At the PBE level, WTiO4 (No. 14) (+2% [100] uniaxial strain) shows a volume of 11.2 Å³/atom. At the rigid-ion Morse (force field) level, SnSi3O8 (No. 10) (+0.8% (001) biaxial strain) shows a volume of 9.3 Å³/atom. Experiment gives unstrained Ge (Fd-3m) a volume of 22.64 Å³/atom (298 K, diffraction). According to PBE, germanium-IV (-1.5% (110) biaxial strain) has a volume of 21.8 Å³/atom. At the MACE-MPA-0 (machine-learned potential) level, CuIn (No. 166) shows a volume of 18.6 Å³/atom. Experiment gives BaTe (Fm-3m) a volume of 42.62 Å³/atom (diffraction). According to r2SCAN, NaCl-type barium monotelluride has a volume of 44.3 Å³/atom. As measured, Au (Fm-3m) has a volume of 16.88 Å³/atom (293 K, diffraction). According to PET-OMat-S (machine-learned potential), gold (Au) has a volume of 17.9 Å³/atom. According to MACE-MPA-0 (machine-learned potential), SrCu2O2 (No. 141) has a volume of 15.1 Å³/atom. At the PET-OMat-S (machine-learned potential) level, Ba2HfVO6 (No. 123) shows a volume of 13.8 Å³/atom. At the PET-OMat-S (machine-learned potential) level, Ge7C (No. 156) shows a volume of 20.9 Å³/atom. At the PBEsol level, Pb3Se2Te (P-3m1) (-0.75% biaxial strain in the (0001) plane) shows a volume of 29.7 Å³/atom. According to MACE-MPA-0 (machine-learned potential), TiTaGe2Si2 (No. 5) has a volume of 15.2 Å³/atom. According to MACE-MPA-0 (machine-learned potential), Ga3AlO6 (No. 8) (-2.4% (100) biaxial strain) has a volume of 10.4 Å³/atom.